Computed values

Compound  Symmetry  Case  Theory  Remark  Result  observed
monoclinic BeHg4Se3TeS  C2, monoclinic  -  PET-OMAD-S (machine-learned potential)  -  formation energy -0.2 eV per atom  -
tetragonal AgAuCu2In8  I4/mmm, tetragonal  -  DFT (r2SCAN)  -  bulk modulus 66 GPa  -
Sc2IrPtIn4  Amm2  neutral Ir-on-In antisite (12-fold site), 24-atom cell  SCAN+rVV10  -  density of states within about 0.4 eV of the Fermi level 0.462 states/eV per atom  -
chalcopyrite CdSnP2  I-42d  Sc substituting for Cd, 1 in 8  hybrid DFT (HSE06)  doubtful: the moment doesn't fit the electron count, so bands are partly filled on this k-mesh  calculated widest gap near the Fermi level 1.235 eV; calculated gap between filled and empty levels 0.000 eV; net spin moment of the cell 0.750 μB; largest spin moment on one atom 0.270 μB  undoped CdSnP2 (I-42d): band gap = 1.17 eV
orthorhombic Li2H6SO3  Amm2, orthorhombic  -  rev-vdW-DF2  -  formation energy -1.1 eV per atom  -
orthorhombic BaSr2Pd2  Cmc2_1, orthorhombic  (110) face, 13.2 Å thick film  r2SCAN+D3(BJ)-ATM  -  work function 2.5 eV  -
tetragonal ordered Ba2As0.5P0.5  P4/mmm, tetragonal  (101) face, 8.8 Å thick film  DFT (r2SCAN)  -  mean distance to the nearest neighbour 3.288 Å; distance between the film's outermost nuclei 6.625 Å; shortest distance between two atoms 3.253 Å  -
BaGa2B2O7  Cmcm  neutral Ga vacancy, 24-atom cell, from the pure elements  r2SCAN+D3(BJ)  doubtful: it includes the strain energy of another functional's geometry  formation energy 10.3 eV  -